DFT results

formula, space group, case, measured, functional, remark, result
TaF3Br, "C2/m, No. 12", -, -, HSE06+D3(BJ), without LO-TO splitting, highest zone-center phonon 676 cm⁻¹
MnFe4Pt3, "Pm, No. 6", +2% (001) biaxial strain, -, HSE06, -, magnetic moment 0.0 μB per atom
BeMn3Te4, P-4m2, +0.75% uniaxial strain along [110], -, r²SCAN, -, "largest spin moment on one atom 4.363 μB; energy relative to the unstrained cell 0.136 meV/atom; uniaxial stress, positive in tension 0.203 GPa"
YInTi2O7, "Imma, No. 74", -, -, PBEsol, -, formation energy -2.9 eV per atom
SiS2, "I4/mcm, No. 140", -, SiS2 (I-42d): volume 21.34 Å³/atom (diffraction), HSE06+D3, -, volume 29 Å³ per atom
Mg2ZnHg3O6, "C2/m, No. 12", -, -, PBEsol, -, density 8.447 g/cm³; mean distance to the nearest neighbour 2.009 Å; lattice constant a 5.539 Å; lattice constant b 9.592 Å; lattice constant c 6.284 Å; β of the conventional cell 107.1 °
Hf5C4P, Immm, -, -, GAM, -, formation energy -0.3 eV per atom
ordered Cd0.25Hg0.5Zn0.25Te, "R3m, No. 160", -, -, HSE06, -, density 6.705 g/cm³; mean distance to the nearest neighbour 2.773 Å; lattice constant a 4.567 Å; lattice constant c 44.80 Å; mean distance from the Cd site to its 4 nearest neighbours 2.824 Å
Ga2AlNAs2, "P-3m1, No. 164", fixed In2AlNAs2 cell, -, r²SCAN, -, computed band gap 0.0 eV
NaScW2O8, "P-3m1, No. 164", fixed NaAlW2O8 cell, -, HSE06+BSE, -, binding energy of the lowest direct exciton 1.378 eV; energy of the lowest bright exciton 4.555 eV; onset of strong absorption (10 per μm) 4.731 eV; reflectance at 589 nm 10.84 %; refractive index at 589 nm 1.982
RuZrNbN2, "R3m, No. 160", uniaxial strain ε = -1% along [0001], -, optB86b-vdW, -, density of states within about 0.2 eV of the Fermi level 0.581 states/eV per atom
W3Nb, Cmcm, -, -, r²SCAN, -, density 16.34 g/cm³; mean distance to the nearest neighbour 2.761 Å; lattice constant a 6.404 Å; lattice constant b 9.047 Å; lattice constant c 4.522 Å; mean distance from the W site to its 8 nearest neighbours 2.770 Å